{"formula": "monoclinic Cs2CuTaSe4 (cesium copper tantalum selenide)", "sg": "No. 13", "xc": "r2SCAN+rVV10", "theoretical minimum vertical gap between the valence and conduction bands [eV]": 2.10}
{"formula": "tetragonal Ag3AsO4", "sg": "No. 121", "xc": "DFT-HSE06", "theoretical minimum vertical gap between the valence and conduction bands [eV]": 1.66, "bandgap calculated with spin–orbit coupling (SOC) [eV]": 1.25, "measured": "Ag3AsO4 (P-43n): band gap 1.6 eV (powder)"}
{"formula": "Ge2TeBr2", "sg": "R-3m", "xc": "rev-vdW-DF2", "theoretical minimum vertical gap between the valence and conduction bands [eV]": 1.47}
{"formula": "monoclinic LiAl3SiB2O10", "sg": "No. 4", "xc": "DFT-HSE06", "theoretical minimum vertical gap between the valence and conduction bands [eV]": 8.67}
{"formula": "monoclinic Ca2ScSbN4", "sg": "No. 13", "xc": "DFT-HSE06", "theoretical minimum vertical gap between the valence and conduction bands [eV]": 2.66, "bandgap calculated with spin–orbit coupling (SOC) [eV]": 2.66}
{"formula": "K2V3O8 fresnoite", "xc": "r2SCAN+U", "theoretical minimum vertical gap between the valence and conduction bands [eV]": 1.68, "measured": "optical gap 0.5 eV (in the basal plane, ab-plane reflectance with Kramers-Kronig analysis)"}
{"formula": "zircon LuVO4", "xc": "DFT-HSE06", "theoretical minimum vertical gap between the valence and conduction bands [eV]": 4.48, "bandgap calculated with spin–orbit coupling (SOC) [eV]": 4.48, "measured": "band gap 3.8 eV (single crystal), band gap 3.79 eV (normal-incidence reflectance maximum)"}
{"formula": "monoclinic CsRbZn8Sb2Te6O32", "sg": "No. 3", "xc": "DFT-HSE06", "theoretical minimum vertical gap between the valence and conduction bands [eV]": 2.78}
{"formula": "monoclinic Li2CdSiS4", "sg": "No. 5", "xc": "DFT-HSE06", "theoretical minimum vertical gap between the valence and conduction bands [eV]": 3.42, "bandgap calculated with spin–orbit coupling (SOC) [eV]": 3.13, "measured": "Li2CdSiS4 (Pmn21): band gap 3.76 eV; Li2CdSiS4 (orthorhombic, Pmn21): band gap 3.76 eV"}
{"formula": "monoclinic Sr3P2H4", "sg": "No. 12", "xc": "DFT-HSE06", "theoretical minimum vertical gap between the valence and conduction bands [eV]": 2.58, "bandgap calculated with spin–orbit coupling (SOC) [eV]": 1.71}
{"formula": "BeSc2Te4", "sg": "Pnma", "xc": "DFT-HSE06", "theoretical minimum vertical gap between the valence and conduction bands [eV]": 1.22, "bandgap calculated with spin–orbit coupling (SOC) [eV]": 0.90}
{"formula": "tetragonal Li2LaAlO4 (lithium lanthanum aluminum oxide)", "sg": "No. 121", "xc": "DFT-HSE06", "theoretical minimum vertical gap between the valence and conduction bands [eV]": 6.75, "ρ [g/cc]": 4.53, "energy relative to competing phases [meV/atom]": 27}
{"formula": "rhombohedral ordered Ba0.5Sr0.5O", "sg": "No. 166", "xc": "DFT-HSE06", "theoretical minimum vertical gap between the valence and conduction bands [eV]": 4.00, "bandgap calculated with spin–orbit coupling (SOC) [eV]": 3.94}
{"formula": "triclinic YBi3O6 (yttrium bismuth oxide)", "sg": "No. 2", "xc": "r2SCAN+U", "theoretical minimum vertical gap between the valence and conduction bands [eV]": 1.99}
{"formula": "rhombohedral HfSnS3 (hafnium tin sulfide)", "sg": "No. 148", "xc": "HSE06+D3", "theoretical minimum vertical gap between the valence and conduction bands [eV]": 1.68, "bandgap calculated with spin–orbit coupling (SOC) [eV]": 0.94, "ρ [g/cc]": 5.58, "energy relative to competing phases [meV/atom]": 106, "measured": "HfSnS3 (orthorhombic, Pnma): density 5.578 g/cm³ (calculated from X-ray cell)"}
{"formula": "spinel MgSc2Se4", "sg": "No. 227", "xc": "DFT-HSE06", "theoretical minimum vertical gap between the valence and conduction bands [eV]": 2.02, "bandgap calculated with spin–orbit coupling (SOC) [eV]": 1.86, "measured": "band gap 2.3 eV (powder, optical absorption)"}